DFT results

PBEsol run on monoclinic iron germanide (Fe5Ge2) [C2/m], ferromagnetic configuration finished: atomic volume = 12 A^3/atom
MACE-MPA-0 (machine-learned potential) run on GaBiS2 [R-3m] finished: atomic volume = 25 A^3/atom
PBEsol run on layered NiLiO2 [R-3m], at 2 GPa finished: atomic volume = 8 A^3/atom
HISS run on orthorhombic intermetallic Co2NiCuAl4 [Pmm2] finished: atomic volume = 12 A^3/atom
LDA run on trigonal scandium carbide (Sc6C) [P-31m] finished: atomic volume = 21 A^3/atom
r2SCAN run on tetragonal titanium palladium silicide (TiPdSi2) [P4/mmm], (001)-plane biaxial strain: -1% finished: atomic volume = 14 A^3/atom
HSE06+D3 run on orthorhombic Br3F [Cmc21] finished: atomic volume = 31 A^3/atom
r2SCAN run on tetragonal intermetallic La3Mg4Y [P4/mmm] finished: atomic volume = 31 A^3/atom
GFN1-xTB (tight binding) run on gamma-CuI [F-43m] finished: atomic volume = 30 A^3/atom [expt.: volume 29.08 Å³/atom (diffraction)]
PBEsol run on orthorhombic ordered In0.5Ga0.5S0.5Te0.5 [Ima2], at 4.5 GPa finished: atomic volume = 23 A^3/atom
rev-vdW-DF2 run on TaSn3S8 [P-3m1], -0.5% biaxial strain in the (0001) plane finished: atomic volume = 22 A^3/atom
GFN1-xTB (tight binding) run on Al5B2P2As5 [R3m], +3% biaxial strain in the (0001) plane finished: atomic volume = 20 A^3/atom
PBEsol run on trigonal strontium iridium oxide (Sr6IrO) [P-31m], +0.8% axial strain in the [0001] direction finished: atomic volume = 39 A^3/atom
SevenNet-l3i5 (machine-learned potential) run on monoclinic lead cadmium tin telluride (Pb2CdSnTe4) [P2/m] finished: atomic volume = 33 A^3/atom
HSE06 run on hexagonal zirconium sulfide (ZrS) [P63mc] finished: atomic volume = 21 A^3/atom [expt.: ZrS (P4/nmm): volume 19.88 Å³/atom (diffraction)]
r2SCAN run on rhombohedral potassium osmium fluoride (KOsF6) [R-3] finished: atomic volume = 14 A^3/atom [expt.: volume 15.14 Å³/atom (diffraction)]